formula; space group; case; method; remark; result; measured
cubic PtAs₂; Pa-3; -; DFT (LDA); -; theoretical Eg (direct) 0.939 eV; -
monoclinic VMoSe₄; P2₁/m; -; PBE+D3(BJ); -; theoretical bandgap 0.00 eV; -
orthorhombic HfZrTiN₃; Imm2; -; DFT-PBEsol; -; V/N 10.9 Å³ per atom; -
Sn₂SSe; -; 2D sheet; HSE06@PBE; -; valence band maximum below the vacuum level 4.40 eV; -
monoclinic TiSn₂PtSe₈; C2/m; -; WC; -; V/N 25.1 Å³ per atom; -
tetragonal CsNaNb₂O₆; P4/mmm; -; DFT-PBEsol; without LO-TO splitting; highest Γ-point phonon frequency 796 cm⁻¹; -
tetragonal Cr₂As; P4/nmm; (001) plane strained biaxially by +1%; DFT-PBEsol; doubtful; "average DOS within approximately ±0.4 eV of the Fermi level 0.909 states/eV per atom; maximum spin magnetic moment on a single atom 1.737 Bohr magnetons"; unstrained Cr2As (P4/nmm): ordered moment = 0.4 μB (for Cr, neutron diffraction)
monoclinic Hf₂ZrCN₂; C2; -; r2SCAN+rVV10; -; average DOS within approximately ±0.4 eV of the Fermi level 0.254 states/eV per atom; -
trigonal In₆As₅N; P31m; (0001) plane strained biaxially by -1.2%; DFT-r2SCAN; -; V/N 25.4 Å³ per atom; -
orthorhombic Ti₂N₂O; Cmc2₁; -; DFT (LDA); doubtful; reciprocal of the direction-averaged inverse hole effective mass 1.693 m0; -
cubic Li₂S; Fm-3m; in the Li₂Se lattice; DFT-PBE; -; min. optical phonon freq. at Γ (imag. as negative) 230.3 cm⁻¹; -
ε-Cu3Sn; Pmmn; +1.2% biaxial strain in the (001) plane; r2SCAN+rVV10; -; V/N 14.0 Å³ per atom; unstrained Cu3Sn (Pmmn): volume = 14.05 Å³/atom (diffraction)
BP; P63/mmc; -; rev-vdW-DF2; -; "ρ_calc 2.188 g/cc; average distance from each atom to its closest neighbor 1.855 angstrom; cell parameter a 3.213 angstrom; c 7.092 angstrom; min. NN distance for B 1.855 angstrom"; BP (diamond-like, F-43m): density = 2.966 g/cm³
Cs2PbSnCl6; P4/mmm; -; DFT-PBE; -; "cell parameter a 5.678 angstrom; c 11.38 angstrom; ρ_calc 3.642 g/cc; average distance from each atom to its closest neighbor 3.058 angstrom; smallest first-neighbour distance of lead 2.839 angstrom; longest center-to-vertex distance in the Pb coordination polyhedron 2.884 angstrom"; -
tetragonal LaNaOS; P4/nmm; -; DFT-PBE; "doubtful: the pseudopotential, basis or grid may have caused an error; without LO-TO splitting"; highest Γ-point phonon frequency 474 cm⁻¹; -
monoclinic RuO₄; C2/c; uniaxial strain ∥ [001]: -1.6%; r2SCAN+D3(BJ); -; "strain energy 0.485 meV atom⁻¹; uniaxial stress σ (positive in tension) -0.446 GPa"; -
trigonal Pd₃AuSn₂; P-3m1; +2% uniaxial deformation along [1-100], cell otherwise fixed; PET-OMat-S (machine-learned potential); -; "strain energy 3.256 meV atom⁻¹; uniaxial stress σ (positive in tension) 2.863 GPa"; -
monoclinic HfIr₂NiSi₄; Pm; (010) plane strained biaxially by +0.8%; PET-MAD-S 1.6 (machine-learned potential); -; "strain energy 1.311 meV atom⁻¹; mean in-plane normal stress in the tension-positive convention 1.813 GPa"; -
orthorhombic FeCoPdNi; Pmmm; -; DFT-PBEsol; -; V/N 11.8 Å³ per atom; -
trigonal Ti₅NbC₃N₃; P3m1; -3% uniaxial deformation along [1-100], cell otherwise fixed; MACE-MPA-0 (machine-learned potential); -; "strain energy 16.42 meV atom⁻¹; uniaxial stress σ (positive in tension) -18.18 GPa"; -
InGa3PAs3; Pmm2; -3% uniaxial strain along [010]; DFT-PBE; -; "longest center-to-vertex distance in the In coordination polyhedron 2.628 angstrom; mean lateral strain ε_lat 0.689 %"; -
monoclinic SiGe₅N₈; Pm; (010) plane strained biaxially by -1%; DFT-PBEsol; -; mean in-plane normal stress in the tension-positive convention -4.371 GPa; -
orthorhombic Ba₃ZrHf₂O₉; Cmmm; -; MACE-MPA-0+D3(BJ) (machine-learned potential); -; "shear modulus (VRH average) 96.86 GPa; VRH-averaged elastic modulus E 242.3 GPa; Voigt-Reuss-Hill Poisson ratio ν_VRH 0.251; longitudinal wave velocity of the polycrystalline aggregate 6.231 km/s; isotropic aggregate VS 3.593 km/s; θD from the mean sound velocity 483.6 K"; -
hexagonal MoSSe; P-6m2; (0001) plane strained biaxially by -0.8%; PBE+D3(BJ); -; "cell parameter a 3.185 angstrom; c 12.44 angstrom; ρ_calc 6.293 g/cc; average distance from each atom to its closest neighbor 2.459 angstrom; smallest first-neighbour distance of molybdenum 2.407 angstrom; longest center-to-vertex distance in the Mo coordination polyhedron 2.511 angstrom"; -
orthorhombic TiPd₄AlI₂; Imm2; (001) plane strained biaxially by +2.4%; PBE+D3(BJ); -; "average DOS within approximately ±0.2 eV of the Fermi level 0.643 states/eV per atom; strain energy 5.215 meV atom⁻¹; mean in-plane normal stress in the tension-positive convention 1.824 GPa"; -
alpha-CaF₂; -; (001) plane strained biaxially by +2.4%; mBJ; -; theoretical bandgap 10.05 eV; unstrained CaF2 (Fm-3m): band gap = 12.0 eV
tetragonal CuCo₇; P4/mmm; under biaxial strain of -1.5% in the (001) plane, other dimensions fixed; DFT-PBE; -; magnetic moment per atom 1.39 μB/atom; -
K2NiF4-type Ba₂RuO₄; I4/mmm; uniaxial strain ∥ [100]: -2%; MACE-MPA-0 (machine-learned potential); -; V/N 15.8 Å³ per atom; -
orthorhombic TaNbTiN₃; Amm2; -; DFT-r2SCAN; -; average DOS within approximately ±0.2 eV of the Fermi level 0.485 states/eV per atom; -
NbCu; R-3m; -; SevenNet-l3i5 (machine-learned potential); -; "second-order elastic constant C11 133.2 GPa; second-order elastic constant C12 124.7 GPa; second-order elastic constant C13 56.54 GPa; second-order elastic constant C33 295.7 GPa; second-order elastic constant C44 47.10 GPa"; -
AlSb; F-43m; +4.5% biaxial strain in the (111) plane; DFT-PBE; -; theoretical Eg (direct) 0.551 eV; unstrained AlSb (zincblende, F-43m): smallest direct gap = 2.3 eV (0 K, at zone centre)
defect chalcopyrite ZnIn₂Se₄; -; (001) plane strained biaxially by +1.5%; DFT-r2SCAN; -; strain component in the direction normal to (001) -1.562 %; -